Simulation summary

According to r2SCAN+U, Sn3Mn2O8 (No. 186) has a shear modulus of 49 GPa and a Young's modulus of 130 GPa.
At the r2SCAN+rVV10 level, Sr4Sb2O (No. 139) shows a shear modulus of 17 GPa and a Young's modulus of 45 GPa.
At the r2SCAN level, HgTi (No. 123) shows a shear modulus of 52 GPa and a Young's modulus of 136 GPa.
At the r2SCAN level, ordered Ba1.5Sr0.5NF (No. 160) shows a shear modulus of 26 GPa and a Young's modulus of 67 GPa.
According to r2SCAN+rVV10, In2SnSe (I-42d) has a shear modulus of 17 GPa and a Young's modulus of 45 GPa.
At the r2SCAN level, Fe4O5 (No. 63) shows a shear modulus of 76.9 GPa and a Young's modulus of 205 GPa.
According to r2SCAN, Y3Ni2Si2 (Pbcm) has a shear modulus of 48 GPa and a Young's modulus of 125 GPa.
At the r2SCAN level, SrO (strontium oxide) (No. 221) shows a shear modulus of 34 GPa and a Young's modulus of 92 GPa. Experimentally, SrO (Fm-3m) has a shear modulus of 58.7 GPa. Experimentally, SrO (cubic, Fm-3m) has a Young's modulus of 143 GPa (polycrystal, 293 K).
According to r2SCAN, Fe2Ta4N (No. 227) has a shear modulus of 134 GPa and a Young's modulus of 339 GPa.
At the r2SCAN level, Fe4Ta4Si7 (No. 139) shows a shear modulus of 132 GPa and a Young's modulus of 326 GPa.
At the r2SCAN level, orthorhombic VTmO3 shows a shear modulus of 96 GPa and a Young's modulus of 249 GPa.
At the r2SCAN level, AgPSe3 (No. 12) shows a shear modulus of 7 GPa and a Young's modulus of 18 GPa.
According to r2SCAN, Ni7Mn (No. 225) has a shear modulus of 104 GPa and a Young's modulus of 266 GPa.
According to r2SCAN, Al2Zn5S8 (No. 119) has a shear modulus of 34 GPa and a Young's modulus of 87 GPa.
At the r2SCAN level, MnFe4Ga (P-1) shows a shear modulus of 66 GPa and a Young's modulus of 171 GPa.
According to r2SCAN+U, FeCuPr2O6 (No. 14) has a shear modulus of 79 GPa and a Young's modulus of 206 GPa.
At the r2SCAN level, NiBaN (No. 62) shows a shear modulus of 27 GPa and a Young's modulus of 70 GPa.
At the r2SCAN level, Ni15Mn2Ca2 (No. 166) shows a shear modulus of 76 GPa and a Young's modulus of 193 GPa.
At the r2SCAN level, Be2MgN2 (No. 164) shows a shear modulus of 182 GPa and a Young's modulus of 418 GPa.
According to r2SCAN, α-strontium phosphate has a shear modulus of 49 GPa and a Young's modulus of 127 GPa.
According to r2SCAN, ZnBiO2Cl (No. 11) has a shear modulus of 20 GPa and a Young's modulus of 52 GPa.
According to r2SCAN, Ta3ZrLaO11 (No. 5) has a shear modulus of 65 GPa and a Young's modulus of 172 GPa.
At the r2SCAN level, Mn2Co4GaGe (R-3m) shows a shear modulus of 108 GPa and a Young's modulus of 275 GPa.
According to r2SCAN, ZrCa2Si4O12 (No. 11) has a shear modulus of 48 GPa and a Young's modulus of 123 GPa.
At the r2SCAN+U level, MnWP2O8 (No. 11) shows a shear modulus of 33 GPa and a Young's modulus of 81 GPa.
According to r2SCAN, CrFeO3 (No. 148) has a shear modulus of 94 GPa and a Young's modulus of 247 GPa.
According to r2SCAN, InAl2N3 (Cmc21) has a shear modulus of 104 GPa and a Young's modulus of 262 GPa.
According to r2SCAN+rVV10, Sc2Ba2O5 (No. 55) has a shear modulus of 55 GPa and a Young's modulus of 141 GPa.
At the r2SCAN+rVV10 level, Pb3In4O12 (P-1) shows a shear modulus of 54 GPa and a Young's modulus of 147 GPa.
According to r2SCAN+rVV10, MgCaS2 (No. 166) has a shear modulus of 47 GPa and a Young's modulus of 115 GPa.
According to r2SCAN, Co4FeMn3 (No. 123) has a shear modulus of 117 GPa and a Young's modulus of 296 GPa.
According to r2SCAN, V2C (divanadium carbide) (No. 60) has a shear modulus of 125 GPa and a Young's modulus of 323 GPa.